{"formula": "Pt5MgP", "sg": "No. 123", "case": "Se_P center, 1 out of 4", "xc": "HISS", "density of states within about 0.4 eV of the Fermi level [states/eV per atom]": 0.251}
{"formula": "In2Sc6N", "sg": "No. 225", "case": "neutral V_N center, 36-atom cell, chemical potentials of the pure elements", "xc": "HSE06", "remark": "doubtful: it includes the strain energy of another functional's geometry", "formation energy [eV]": 4.61}
{"formula": "BiGaO3", "sg": "Pmc21", "case": "neutral O vacancy (site 3 of 3), 30-atom cell, from the pure elements", "xc": "MACE-MPA-0+D3(BJ) (machine-learned potential)", "formation energy [eV]": 3.73}
{"formula": "AlZn2PdPt2Ti3", "sg": "No. 38", "case": "Mn_Ti center (site 1 of 2), Mn doping level: 11.1%", "xc": "HISS", "remark": "doubtful: the cells may be in different spin or electronic states, so their differences needn't come from the stated change", "density of states within about 0.4 eV of the Fermi level [states/eV per atom]": 0.315}
{"formula": "Ga4Co2Zr3", "sg": "No. 12", "case": "(110) surface, 14.9 Å thick", "xc": "BEEF-vdW", "remark": "doubtful: it includes the strain energy of another functional's geometry", "surface energy [J/m2]": 1.76}
{"formula": "Ga6P2As3Sb", "sg": "No. 25", "case": "Cd_Ga center (site 1 of 4), 1 out of 12", "xc": "r2SCAN", "lattice constant a [Å]": 3.980, "lattice constant b [Å]": 12.16, "lattice constant c [Å]": 5.727, "mean distance from the doped site to its 4 nearest neighbours [Å]": 2.601, "change in volume per atom [%]": 1.450}
{"formula": "TaBiO4", "sg": "No. 8", "case": "(010) surface, 5.9 Å thick", "xc": "PBEsol", "electron affinity [eV]": 2.74}
{"formula": "IrRuTaSc", "sg": "No. 216", "case": "Hf_Ta center, 1 out of 8", "xc": "AM05", "remark": "doubtful: it includes the strain energy of another functional's geometry", "substitution energy [eV]": -1.13}
{"formula": "Al2TaTi3N2", "sg": "No. 156", "case": "S_N center (next to 3 Ta and 3 Ti), 1 out of 8", "xc": "r²SCAN+D3(BJ)", "density of states within about 0.4 eV of the Fermi level [states/eV per atom]": 0.436}
{"formula": "IrK2Br6", "sg": "No. 12", "case": "(001) surface, 5.9 Å thick", "xc": "LDA", "density of states within about 0.2 eV of the Fermi level [states/eV per atom]": 0.877, "spin polarisation near the Fermi level [%]": -47.90, "largest spin moment on one atom [μB]": 0.487}
{"formula": "Y5AsSb4", "sg": "No. 139", "case": "(100) surface, 8.6 Å thick", "xc": "HSE06", "computed band gap [eV]": 0.00}
{"formula": "AsOF", "sg": "No. 4", "case": "Se_O center, Se doping level: 25%", "xc": "HSE06+D3(BJ)", "computed widest gap near the Fermi level [eV]": 3.876, "computed gap between filled and empty levels [eV]": 3.876}
{"formula": "HgCd4SSe4", "sg": "No. 44", "xc": "PBEsol", "formation energy [eV/atom]": -0.50}
{"formula": "Ru2LaGeP", "sg": "No. 107", "case": "(100) surface, 8.3 Å thick", "xc": "HSE06", "computed band gap [eV]": 0.00}
{"formula": "Ga5Al3As8", "sg": "R3m", "case": "Si substituting for Al (site 2 of 3), 1 in 9", "xc": "r²SCAN+rVV10", "substitution energy [eV]": 2.15}
{"formula": "ZrHfS3Te", "sg": "No. 10", "case": "Nb_Hf center (4-fold site), 1 out of 4", "xc": "HISS", "remark": "doubtful", "net spin moment of the cell [μB]": 1, "largest spin moment on one atom [μB]": 0.718}
{"formula": "CrGdO3", "sg": "No. 62", "xc": "HSE06", "remark": "not the ground state", "computed widest gap near the Fermi level [eV]": 3.987, "computed gap between filled and empty levels [eV]": 3.987, "largest spin moment on one atom [μB]": 6.933, "lab value": "band gap = 3.21 eV (powder, UV-Vis diffuse reflectance)"}
{"formula": "In2MgSe4", "sg": "No. 121", "case": "(101) surface, 10.3 Å thick", "xc": "HSE12", "computed band gap [eV]": 2.37}
{"formula": "AlIn2PSb2", "sg": "No. 119", "case": "Pb_Al center, 1 out of 5", "xc": "r2SCAN", "remark": "doubtful", "substitution energy [eV]": 1.24}
{"formula": "LaY3HfZr3O14", "sg": "R-3m", "xc": "HSE06", "remark": "doubtful: it includes the strain energy of another functional's geometry", "energy of mixing from LaY3Hf4O14 and LaY3Zr4O14 in the R-3m structure [meV/atom]": -0.274}
{"formula": "ScNa2SbSe2S2", "sg": "No. 10", "xc": "SG4", "volume [Å³/atom]": 22.5}
{"formula": "Ta2NbWC2", "sg": "P3m1", "case": "(11-20) surface, 7.7 Å film", "xc": "HSE06", "computed band gap [eV]": 0.00}
{"formula": "Ni2Ge3O8", "sg": "No. 12", "case": "(100) surface, 14.1 Å thick", "xc": "r²SCAN+rVV10", "ionization energy [eV]": 5.59}
{"formula": "Cu4BaAs2", "sg": "No. 166", "case": "neutral V_Cu center (13-fold site), calculated in a cell of 28 atoms", "xc": "PBEsol", "density of states within about 0.4 eV of the Fermi level [states/eV per atom]": 0.303}